Computed values

Crystal; Symmetry; Case; Functional; Remark; Result; measured
olivine-type Tm2ZnS4; -; -; DFT (PBE); -; ΔH_f -1.72 eV/atom; -
Rb3Sb2Br9; P-3m1; -; r2SCAN+rVV10; -; "a 7.736 Å; c-axis lattice parameter 9.597 Å"; a = 7.939, c = 9.718 Å (diffraction)
rubidium copper vanadium sulfide Rb2CuVS4; Fddd; -; r2SCAN meta-GGA; -; average volume per atom 26.9 Å³ per atom; volume = 26.55 Å³/atom (293 K, diffraction)
rubidium tin bromide RbSn2Br5; I4/mcm; r2SCAN+rVV10 optimized structure; r2SCAN0; -; calculated E_g 3.91 eV; band gap = 3.08 eV (powder, diffuse reflectance)
potassium copper gallium selenide K2CuGa3Se6; C2/c; -; PBE0; -; "a 11.090 Å; lattice parameter b 11.132 Å; c-axis lattice parameter 20.951 Å; lattice angle β 97.68 degrees"; -
wurtzite CdS; P63mc; -; PBE0; -; calculated E_g 2.83 eV; band gap = 2.4 eV (greenockite)
InPS4; I-4; -; AM05; -; "a 5.803 Å; c-axis lattice parameter 8.975 Å"; a = 5.6 Å (tetragonal)
brownmillerite dicalcium ferrite; -; -; DFT (PBE); -; ΔH_f -2.08 eV/atom; formation enthalpy = -2133.8 kJ/mol, or -2.4573 eV/atom (298 K)
silver iodide; F-43m; -; r2SCAN0; of the electrons alone, at long wavelengths; "real part of the refractive index 2.02; optical birefringence 0.000"; "refractive index = 2.2 (miersite, at 589 nm); AgI (iodyrite, P63mc): size of the birefringence = 0.01 (single crystal, at 589 nm)"
green phase BaSm2CuO5; -; -; r2SCAN+rVV10, with HSE06's ε∞; -; low-frequency dielectric constant 17.9; static permittivity = 19.6 (ceramic, at 11.36 GHz)
Li2SO4·H2O; P21; geometry: r2SCAN; CAM-B3LYP; -; calculated E_g (direct) 10.85 eV; -
Zr-Pb compound Zr5Pb3; P63/mcm; -; PBE+D3; -; ΔH_f -0.30 eV/atom; formation enthalpy = -404 kJ/mol (give or take 0.032, by direct synthesis calorimetry)
pentavanadium trisilicide; I4/mcm; -; OFR2; -; V spin moment 0.00 Bohr magnetons; -
antifluorite sodium sulphide; Fm-3m; -; DFT-LDA; -; average volume per atom 21.7 Å³ per atom; volume = 23.39 Å³/atom (diffraction)
otavite (cadmium carbonate); -; -; B3LYP; -; "polycrystalline shear modulus G 34.8 GPa; tensile modulus (isotropic) 93.1 GPa; isotropic transverse contraction ratio 0.337; second-order elastic constant C11 176 GPa; second-order elastic constant C12 88.1 GPa; second-order elastic constant C13 69.0 GPa"; -
zinc-blende gallium nitride; -; -; MS2; -; average volume per atom 11.5 Å³ per atom; GaN (P63mc): volume = 11.52 Å³/atom (diffraction)